DFT results

compound & symmetry & case & functional & remark & result & experiment \\
\hline
CaB$_2$N$_3$H$_{13}$ & P2$_1$/c & carbon at the nitrogen position (site 3 of 3), 1 out of 12 & HSE06+D3 & doubtful: two programs disagree under rVV10 & lattice constant b 7.015 Å & - \\
monoclinic In$_2$Ge$_2$O$_7$ & - & selenium at the germanium position, 1 out of 8 & r²SCAN & - & lattice constant b 8.841 Å; c 5.009 Å; average distance from the dopant site to its 4 nearest neighbors 1.854 Å; relative variation of the volume per atom 0.116 % & - \\
Pb$_3$O$_4$ & Pbam & palladium at the lead position (site 1 of 2), 1 out of 12 & r²SCAN & - & lattice constant b 9.841 Å; c 3.391 Å; average distance from the dopant site to its 6 nearest neighbors 2.042 Å; relative variation of the volume per atom -3.482 % & - \\
IrS$_2$O$_8$ & C2/m & - & r²SCAN+D3(BJ) & doubtful & lattice constant b 6.718 Å & - \\
SO$_3$ & P2$_1$/c & antimony at the sulfur position, 25% Sb-doped & r²SCAN+D3(BJ) & - & lattice constant b 4.127 Å; average distance from the dopant site to its 2 nearest neighbors 1.853 Å; relative variation of the volume per atom 1.575 % & - \\
H6AlO4I & C2/c & - & r²SCAN & doubtful & lattice constant b 13.80 Å & - \\
beta-AgGaO$_2$ & - & - & r²SCAN & - & lattice constant b 7.161 Å & a = 5.562, b = 7.147, c = 5.469 Å (synchrotron powder XRD, on the paper's own axes) \\
Cu$_2$BiO$_4$ & C2/c & lead at the bismuth position, 1 out of 4 & r²SCAN & - & lattice constant b 9.643 Å & - \\
Pb$_3$SnSe$_4$ & Cmmm & bismuth at the lead position (site 2 of 2), 16.7% Bi-doped & r²SCAN & - & lattice constant b 12.27 Å; c 4.323 Å; average distance from the dopant site to its 6 nearest neighbors 3.019 Å; relative variation of the volume per atom -0.284 % & - \\
Ag$_2$N$_2$C$_2$SO & Pm & - & r²SCAN+D3(BJ) & doubtful: two programs disagree under rev-vdW-DF2 & lattice constant b 6.358 Å & - \\
Pb$_4$Sn$_3$Se$_2$Te$_5$ & Cm & - & r²SCAN & - & lattice constant b 4.499 Å & - \\
Li$_3$RhH$_4$ & Cmcm & - & r²SCAN & - & lattice constant b 8.874 Å; c 8.775 Å & - \\